We ran PBE0 on inverse spinel magnesium ferrite in Imma and found that its energy of formation is -2.10 eV per atom. In experiments on MgFe2O4 (Fd-3m), the formation enthalpy is -1427.7 kJ/mol, or -2.1139 eV/atom (298 K).

When marcasite-type FeSe2 in Pnnm is calculated with DFT (PBEsol), the lattice constant a is 4.722 Å, the lattice constant b is 5.689 Å and the lattice constant c is 3.546 Å. As measured, FeSe2 (Pnnm) has a = 4.8, b = 5.782, c = 3.583 Å (diffraction, on the paper's own axes).

When tetragonal CsPb2Br5 is calculated with DFT (PBE), the isotropic shear modulus is 6.53 GPa, the isotropic Young's modulus is 16.5 GPa, the isotropic Poisson's ratio is 0.261, the elastic constant C11 is 24.7 GPa, the elastic constant C12 is 16.0 GPa and the elastic constant C13 is 5.5 GPa.

We ran DFT (PBE) on Heusler Pd2TiIn and found that its lattice constant a is 6.456 Å. Experimentally, Pd2TiIn (Fm-3m) has a = 6.365 Å.

When schreibersite (triiron phosphide) is calculated with BEEF-vdW, the spin moment of Fe is 2.41 μB. Measurements on Fe3P (I-4) find an ordered moment of 1.25 μB (for Fe, neutron diffraction).

We ran HSE06+D3 on neighborite (sodium magnesium fluoride) and found that its calculated least direct gap is 9.54 eV.

When iridium triarsenide in Im-3 is calculated with vdW-DF2, the bulk modulus is 94 GPa. Experimentally, it has a bulk modulus of 150 GPa (skutterudite).

We ran DFT (PBE) on Pd3Si in Pnma and found that its lattice constant a is 5.873 Å, its lattice constant b is 7.619 Å and its lattice constant c is 5.312 Å. Experiment gives it a = 5.735, b = 7.555, c = 5.26 Å (diffraction, on the paper's own axes).

When half-Heusler LiCdP in F-43m is calculated with DFT (PBE), the lattice constant a is 6.126 Å. In the lab, it shows a = 6.087 Å (experimental value quoted from Pearson's Handbook).

We ran optB86b-vdW on mullite-type BiMn2O5 (remark: in its own antiferromagnetic order) and found that its net moment is 0.00 μB per atom.

When Hg3Se2Br2 in C2/m is calculated with HSE06 hybrid DFT, the calculated least direct gap is 2.61 eV. In experiments on it, the band gap is 2.22 eV (direct).

When Ca3Fe2Si3O12 garnet is calculated with PBE+U, the isotropic shear modulus is 76.5 GPa, the isotropic Young's modulus is 193 GPa, the isotropic Poisson's ratio is 0.263, the elastic constant C11 is 247 GPa, the elastic constant C12 is 80.6 GPa and the elastic constant C13 is 80.6 GPa. In experiments on it, the shear modulus is 90 GPa (andradite garnet), the C11 is 289 GPa (andradite, garnet, single crystal, 298 K, 96 mol% andradite) and the C12 is 92 GPa (andradite, garnet, single crystal, 298 K, 96 mol% andradite).

When vanadyl molybdate in P4/n is calculated with revPBE, the volume is 17.8 Å³ per atom. When it is measured, the volume is 13.30 Å³/atom (diffraction).

We ran revPBE+D3 on MgNb2O6 in Pbcn and found that its static permittivity is 22.9. When it is measured, the static permittivity is 21 (ceramic, 298 K).

When hexagonal InGaO3 in P63/mmc is calculated with BEEF-vdW, the volume is 12.1 Å³ per atom. As measured, it has a volume of 11.42 Å³/atom (diffraction).

We ran r2SCAN with independent particles and HSE06's gap, where absorption reaches 1 per μm on B3 aluminum arsenide (at the r²SCAN equilibrium geometry) (remark: by direct transitions alone, 0.82 eV above the indirect gap) and found that its calculated optical gap is 2.92 eV. As measured, it has a band gap of 2.17 eV (298 K).

We ran revTPSS on full-Heusler Ru2VGe and found that its energy of formation is -0.43 eV per atom.

We ran r2SCAN+U on FeCr2O4 in Fd-3m and found that its net moment is 0.29 μB per atom. In the lab, it shows a saturation moment per atom of 0.1143 μB (powder).

We ran optB88-vdW on Tl2SnS3 in C2/m and found that its lattice constant a is 23.150 Å, its lattice constant b is 3.910 Å, its lattice constant c is 7.444 Å and its cell angle β is 93.47 degrees.

When alpha-VIr is calculated with optB86b-vdW, the spin moment of V is 0.00 μB.

We ran r2SCAN0 on cubic perovskite calcium titanate and found that its volume is 11.2 Å³ per atom. Measurements on CaTiO3 (Pnma) find a volume of 11.17 Å³/atom (diffraction).

We ran r2SCAN+D4 on TiMn2 in P63/mmc (remark: in its own antiferromagnetic order) and found that its net moment is 0.00 μB per atom.

We ran LAK on Heusler Ni2NbSn and found that its volume is 15.3 Å³ per atom. Measurements on it find a volume of 14.58 Å³/atom (diffraction).

When spinel CdSc2S4 is calculated with revTPSS, the volume is 22.4 Å³ per atom.